Simulation summary

WC predicts that Pb4Hg3S6Se (space group R3m) has a calculated band gap of 0.49 eV.
hybrid DFT (HSE06) predicts that cubic ordered K0.25Li0.75TaO3 (space group No. 204) has a calculated minimum direct energy gap of 4.012 eV.
DFT-PBEsol gives tetragonal KAlSe2 (space group No. 122) a m_e* of 0.25 mₑ.
DFT-PBEsol gives monoclinic La4Bi3Te (space group No. 13) (+1% equibiaxial strain in (100)) a DOS near E_F (about ±0.4 eV) of 0.369 states/eV per atom, an energy relative to the unstrained structure of 1.542 meV/atom and an avg. in-plane stress (+ = tension) of 0.704 GPa.
DFT-PBEsol gives trigonal ordered SrAl0.5Ga0.5SnH (space group No. 156) a volume of 21.4 Å3/atom.
hybrid DFT (HSE06) predicts that triclinic ordered Hf2.5Zr0.5Se4 (space group No. 1) has a DOS near E_F (about ±0.4 eV) of 0.340 states/eV per atom.
DFT-PBEsol gives NbMoTi2O8 (space group C222) (-4.5% biaxial strain in the (001) plane, other dimensions held) a net spin moment of 0.14 μB per atom.
DFT (r2SCAN) gives cubic BaSrAgSb (space group No. 216) a strong-absorption onset (α = 10 μm⁻¹) of 0.774 eV, a reflectance R at λ = 589 nm of 29.98 %, a refractive index at a wavelength of 589 nm of 2.879, an optical constant k at λ = 589 nm of 1.183, a refractive index at a wavelength of 193 nm of 0.933 and an optical constant k at λ = 193 nm of 1.476.
DFT-PBEsol gives tetragonal ZrVCu2Sn4 (space group No. 99) (lattice fixed to that of ZrVCu2Ge4) a DOS near E_F (about ±0.2 eV) of 0.280 states/eV per atom, a VRH shear modulus G of 101.6 GPa, an aggregate Young's modulus Y (VRH) of 270.6 GPa, a C11 of 385.0 GPa, a C12 of 298.7 GPa and a C13 of 196.2 GPa.
hybrid DFT (HSE06) gives trigonal Hf3Pt2NiGe3 (space group No. 156) a calculated minimum direct energy gap of 1.776 eV and a hole eff. mass (directional harmonic avg.) of 0.367 mₑ.
DFT (r2SCAN) predicts that orthorhombic In6PSb5 (space group No. 47) has a DOS near E_F (about ±0.4 eV) of 0.507 states/eV per atom.
DFT-PBEsol gives orthorhombic Ru6In5Sn (space group No. 65) a volume of 16.2 Å3/atom.
LAK predicts that trigonal Ga3Al5N7P (space group No. 156) (remark: doubtful: it includes the strain energy of another functional's geometry) has a ΔE_f of -1.03 eV atom⁻¹.
rVV10 gives C2Cl16Si6 (space group P-1) (at 4.5 GPa) a volume of 20.5 Å3/atom.
PET-OMat-S (machine-learned potential) predicts that hexagonal Zr4AuC2As (space group No. 187) (remark: without LO-TO splitting) has a highest optical phonon frequency at Γ of 501 cm^-1.
DFT-PBEsol predicts that tetragonal MnN (space group No. 139) (+2% equibiaxial strain in (001)) has a strain perpendicular to the (001) plane of -0.885 %.
HISS predicts that CsTlTcFCl5 (space group P4mm) (remark: doubtful: the cells may be in different spin or electronic states, so their differences needn't come from the stated change) has a DOS near E_F (about ±0.4 eV) of 0.300 states/eV per atom.
r2SCAN+D3(BJ)-ATM predicts that monoclinic C3H8ClNO4 (space group No. 14) (P = 3 GPa) has a m_e* of 1.35 mₑ.
MACE-MPA-0 (machine-learned potential) gives trigonal Sr2In6Sn (space group No. 164) an incompressibility of 29 GPa.
As measured, CdGa2O4 (Fd-3m) has a band gap of 3.5 eV (powder, diffuse reflectance). rSCAN gives CdGa2O4 (space group P-42m) a calculated minimum direct energy gap of 1.944 eV.
PET-OMAD-S (machine-learned potential) gives tetragonal TiPt2Al5 (space group No. 139) (uniaxial strain ∥ [100]: -1.2%) a volume of 14.9 Å3/atom.
DFT (r2SCAN) gives orthorhombic Si2CSn (space group No. 25) (P = 3 GPa) a unit-cell edge length b of 4.499 Å, a density of 4.720 g/cm3, an avg. NN distance r_NN of 2.189 Å and a d_max from C to its first coordination shell of 2.250 Å.
PET-OMat-S (machine-learned potential) predicts that cubic RuRhP (space group No. 216) has a longitudinal acoustic velocity (polycrystalline average) of 6.081 km/s, an isotropic aggregate V_S of 2.833 km/s and a θ_D from elastic constants of 391.8 K.
DFT (LDA) gives HfTi2Ta2N5 (space group R-3m) (remark: doubtful: it includes the strain energy of another functional's geometry) a ΔE_f of -1.83 eV atom⁻¹.